Calculated properties

Crystal & Space group & System & Method & Remark & Result & measured \\
\hline
Al3 Co1 Cu8 Ti4 & P4/mmm, #123 & at 12 GPa & r2SCAN meta-GGA & - & unit-cell parameter a 2.817 Å; unit cell dimension c 25.08 Å; ρ 7.007 g/cm³; mean NN distance 2.491 Å; minimum distance from Co to its nearest neighbors 2.393 Å; longest Co–X distance (X = first-shell neighbor) 2.393 Å & - \\
Hf8NiPd & P4/mmm & +2% uniaxial strain along [110] & r2SCAN meta-GGA & - & unit-cell parameter a 3.200 Å; unit cell dimension c 19.68 Å; ρ 13.13 g/cm³; mean NN distance 2.902 Å; minimum distance from Hf to its nearest neighbors 2.738 Å; longest Hf–X distance (X = first-shell neighbor) 3.539 Å & - \\
TaMoN2 & Pmm2 & Pmm2 order with 50% unlike pairs & r2SCAN meta-GGA & - & unit-cell parameter a 2.862 Å; lattice constant b 2.904 Å; unit cell dimension c 15.06 Å; ρ 12.13 g/cm³; mean NN distance 2.193 Å & - \\
MgZn4STe4 & I-4m2 & - & HSE06 hybrid DFT & - & unit-cell parameter a 4.284 Å; unit cell dimension c 30.33 Å; ρ 4.941 g/cm³; mean NN distance 2.598 Å; minimum distance from Zn to its nearest neighbors 2.450 Å; longest Zn–X distance (X = first-shell neighbor) 2.649 Å & - \\
Hf4 La1 O14 Y3 & R-3m, #166 & - & HSE06 hybrid DFT & - & unit-cell parameter a 7.425 Å; unit cell dimension c 18.18 Å; ρ 7.710 g/cm³; mean NN distance 2.116 Å; minimum distance from Y to its nearest neighbors 2.240 Å; longest Y–X distance (X = first-shell neighbor) 2.538 Å & - \\
Ba3 Fe1 O9 Sn2 & P-3m1, #164 & - & r2SCAN meta-GGA & - & unit-cell parameter a 5.760 Å; unit cell dimension c 7.068 Å; ρ 6.943 g/cm³; mean NN distance 2.177 Å; minimum distance from O to its nearest neighbors 1.974 Å; longest O–X distance (X = first-shell neighbor) 2.086 Å & - \\
Al2 La1 Pd2 & P4/nmm, #129 & +0.5% biaxial strain in the (001) plane & DFT (PBEsol) & - & unit-cell parameter a 4.410 Å; unit cell dimension c 9.915 Å; ρ 6.986 g/cm³; mean NN distance 2.661 Å; minimum distance from Al to its nearest neighbors 2.479 Å; longest Al–X distance (X = first-shell neighbor) 2.543 Å & unstrained Al2 La1 Pd2 (tetragonal CaBe2Ge2 type, P4/nmm): a = 4.439, c = 9.915 Å (powder X-ray diffraction) \\
carbon dioxide & Pnma, #62 & at 2 GPa & HSE06+D3 & doubtful: two programs disagree under rVV10 & unit-cell parameter a 8.727 Å; relative volume change -15.50 % & - \\